compound & symmetry & case & functional & remark & result & observed \\
\hline
tetragonal CGe$_2$Si$_5$ & #121 & - & evGW0@r2SCAN & - & computed smallest direct gap 0.915 eV & - \\
tetragonal InAl$_2$PAs$_2$ & #119 & at 1 GPa & PET-OMat-S (machine-learned potential) & - & mean lattice thermal conductivity at 300 K 17.18 W/(m K); lattice thermal conductivity across the c axis at 300 K 20.06 W/(m K); mean lattice thermal conductivity at 300 K with a single isotope of each element 17.20 W/(m K) & - \\
In3GaSe3S & R3m & at 1 GPa & HSE06+D3(BJ) & - & computed band gap 1.27 eV & - \\
In3NAs2 & P3m1 & -1.5% uniaxial strain along [0001] & HSE06 hybrid DFT & - & computed band gap 0.00 eV & - \\
FePt3B2 & Fmm2 & - & r2SCAN meta-GGA & - & magnetic moment 0.51 μB per atom & - \\
MnCuPtAu & Pmmm & - & r2SCAN meta-GGA & - & density of states within about 0.4 eV of the Fermi level 0.230 states/eV per atom; highest zone-centre vibration of the computed cell 237.8 cm⁻¹; largest spin moment on one atom 4.253 μB & - \\
tetragonal RaAuSeF & #129 & (110) plane strained biaxially by -0.5% & DFT (PBEsol) & without LO-TO splitting & highest zone-center phonon 245 cm⁻¹ & - \\
tetragonal Zr-Co compound Zr$_5$Co & #123 & - & HSE06 hybrid DFT & - & lowest optical phonon at the zone centre (negative if imaginary) 65.49 cm⁻¹ & - \\
orthorhombic cesium cadmium bromide (Cs$_2$CdBr) & #63 & - & r2SCAN meta-GGA & doubtful: two programs disagree under PBEsol & volume 52.6 Å³ per atom & - \\
CaLaCoGa & F-43m & - & HSE06 hybrid DFT & not the ground state & lowest optical phonon at the zone centre (negative if imaginary) 86.34 cm⁻¹ & - \\
orthorhombic Ta-Mo-Pt compound TaMo$_2$Pt & #40 & - & r2SCAN meta-GGA & - & transverse speed of sound in a polycrystal 2.657 km/s; elastic Debye temperature 351.3 K & - \\
hexagonal ordered Al$_{1.5}$Ga$_{0.5}$YN$_3$ & #187 & - & MACE-MPA-0 (machine-learned potential) & - & volume 13.0 Å³ per atom & - \\
monoclinic MgPb$_4$Te$_4$Se & #12 & - & r2SCAN meta-GGA & - & formation energy -0.63 eV per atom & - \\
Sr2SnO4 & Cmce & -2% biaxial strain in the (100) plane & DFT (PBEsol) & - & lowest optical phonon at the zone centre (negative if imaginary) -48.74 cm⁻¹ & - \\
trigonal VWS2Te2 & P3m1, #156 & - & rVV10 & - & elastic constant C13 13.00 GPa; elastic constant C33 52.61 GPa; elastic constant C44 6.62 GPa; largest spin moment on one atom 0.699 μB; Poisson's ratio (Hill average) 0.286 & - \\
tetragonal beryllium cadmium zinc sulfide (BeCdZn$_2$S$_4$) & #121 & - & HSE06 hybrid DFT & - & formation energy -0.96 eV per atom & - \\
trigonal TiTa$_2$CN$_2$ & #164 & - & HSEsol & - & volume 10.1 Å³ per atom & - \\
Heusler Co$_2$MnGa & #225 & +3% [111] uniaxial strain & HSE06 hybrid DFT & doubtful & lowest optical phonon at the zone centre (negative if imaginary) 155.1 cm⁻¹ & - \\
alpha-PbO2-type SnO$_2$ & #60 & - & r2SCAN meta-GGA & - & lattice constant a 4.732 Å; lattice constant b 5.743 Å; lattice constant c 5.238 Å; density 7.032 g/cm³; mean distance to the nearest neighbour 2.035 Å & a = 4.714, b = 5.727, c = 5.214 Å (powder, X-ray diffraction, on the paper's own axes); SnO2 (P42/mnm): density 6.95 g/cm³ (298 K) \\
cubic Sc-Rh-Zn compound ScRhZn$_4$ & #216 & - & r2SCAN meta-GGA & - & volume 14.3 Å³ per atom & - \\
monoclinic VMoSi$_3$Ge & #8 & (100) plane strained biaxially by +1.5% & PBEsol+DMFT & - & largest lasting moment of a d shell in the paramagnet 0.228 μB; largest instantaneous moment of a d shell 1.849 μB; mass enhancement of the quasiparticles 1.198 & - \\
rhombohedral lithium cadmium arsenide (LiCdAs) & #166 & - & rVV10 & doubtful: the cell is unstable against strain in DFT & elastic constant C11 80.63 GPa; elastic constant C12 19.28 GPa; elastic constant C13 1.55 GPa; elastic constant C33 33.50 GPa; elastic constant C44 -34.71 GPa & - \\
As1 Cu3 K1 P1 Rb2 & R3m & - & r2SCAN meta-GGA & - & hole mass (harmonic mean over directions) 1.169 m_e; highest zone-centre vibration of the computed cell 359.3 cm⁻¹; energy of mixing from KRb2Cu3P2 and KRb2Cu3As2 in the R-3m structure -0.371 meV/atom & - \\
CsCl-type BaTe & - & at 1.5 GPa & DFT (PBEsol) & without LO-TO splitting & highest zone-center phonon 82 cm⁻¹ & - \\